First-principles data

At the r2SCAN level, C14H10Br2 (P2_1/c) (external pressure of 1.5 GPa) shows a hole mass (harmonic mean over directions) of 5.122 m_e.
At the PBEsol level, Rh4AgCu (Amm2) shows an elastic Debye temperature of 344.3 K.
At the PBEsol level, La2Pd2Sn (P4/mbm) shows a density of 8.498 g/cm³, a mean distance to the nearest neighbour of 2.898 Å, a lattice constant a of 7.792 Å, a lattice constant c of 3.923 Å and a mean distance from the La site to its 6 nearest neighbours of 3.041 Å.
According to LDA, Mn2Pd3Au3 (Pmmm) has a density of states within about 0.2 eV of the Fermi level of 0.208 states/eV per atom, a spin polarisation near the Fermi level of 60.57 % and a largest spin moment on one atom of 3.872 μB.
According to PBEsol, Sr3Sc2O6 (I4/mmm) ([100], [001] shear strain component = +4.5%) has a mean electron mass of 1.31 electron masses.
At the evGW0@r2SCAN level, MoCl6 (P-31m) (external pressure of 1 GPa) shows a calculated band gap of 2.59 eV.
According to PBEsol, Ag2ZnSiO4 (Pc) ((010) biaxial strain, ε = +1.5%) has an energy relative to the unstrained cell of 2.707 meV/atom and a mean in-plane stress, positive in tension of 2.418 GPa.
At the LDA level, Li2SiO3 (Cmc2_1) shows a calculated smallest direct gap of 5.595 eV.
At the PBEsol level, BeAs2 (C2/c) (external pressure of 4 GPa) shows a calculated band gap of 0.27 eV.
At the r2SCAN level, Rb4Ta3NbO12 (Im-3m) (remark: doubtful) shows a hole mass (harmonic mean over directions) of 1.443 m_e.
At the PBEsol+SOC level, RuPtCuAl3 (Pmm2) shows a net moment of 0.11 μB per atom.
At the r2SCAN level, LiAlO2 (P6_3/mmc) (external pressure of 4 GPa) shows a volume of 9.5 Å³ per atom. In the lab, LiAlO2 (P41212) at ambient pressure shows a volume of 10.43 Å³/atom (345 K, diffraction).
At the r2SCAN level, LuTi3N4 (P6_3/mmc) shows an elastic constant C33 of 510.2 GPa, an elastic constant C44 of 182.6 GPa, a Poisson's ratio (Hill average) of 0.221, a longitudinal speed of sound in a polycrystal of 8.150 km/s, a transverse speed of sound in a polycrystal of 4.878 km/s and an elastic Debye temperature of 739.5 K.
At the r2SCAN level, Cd3Zn2SSe4 (R3m) shows a mean electron mass of 0.11 electron masses.
According to HSE06, HfTaSi4C6 (Cm) has a density of states within about 0.4 eV of the Fermi level of 0.223 states/eV per atom.
At the PBEsol level, FeMnPtAu5 (Pmm2) shows a density of 16.95 g/cm³, a mean distance to the nearest neighbour of 2.742 Å, a lattice constant a of 3.816 Å, a lattice constant b of 4.065 Å, a lattice constant c of 8.150 Å and a mean distance from the Mn site to its 12 nearest neighbours of 2.793 Å.
At the HSE06 level, Hf4VCrN4 (Cm) shows a volume of 12.2 Å³ per atom.
According to PBEsol, Sr3Al3Si2SbO14 (P321) ((0001) biaxial strain, ε = +1.5%) has a calculated band gap of 3.96 eV.
At the r2SCAN+D3(BJ) level, Pd4Te3SeBr8 (Cm) (at the lattice parameters of Pd4Te3SeI8) shows a mean electron mass of 1.31 electron masses.
According to r2SCAN, TaTiW2 (P42/mmc) has a density of 15.07 g/cm³, a mean distance to the nearest neighbour of 2.772 Å, a lattice constant a of 6.401 Å and a lattice constant c of 6.416 Å.
At the PBEsol level, KNi2IO6 (R3) (remark: not the ground state; doubtful: the run may have ended in a false, metastable or unconverged electronic or spin state) shows an elastic constant C11 of 1.35 GPa, an elastic constant C12 of -75.58 GPa, an elastic constant C13 of -143.7 GPa, an elastic constant C33 of -88.96 GPa, an elastic constant C44 of 25.24 GPa and a largest spin moment on one atom of 1.529 μB.
According to LAK, HgSnSTe (P4/mmm) (remark: doubtful: it includes the strain energy of another functional's geometry) has an energy of formation of 0.02 eV per atom.
At the BLYP level, Mn3CuAl4 (Pmmm) ((001) in-plane biaxial strain of +2.4%, no out-of-plane cell relaxation) shows a net moment of 0.75 μB per atom.
According to PBEsol+DMFT, AgFe2SbTe4 (Aem2) ((001) biaxial strain, ε = +2.4%) has a largest lasting moment of a d shell in the paramagnet of 2.594 μB and a largest instantaneous moment of a d shell of 2.759 μB.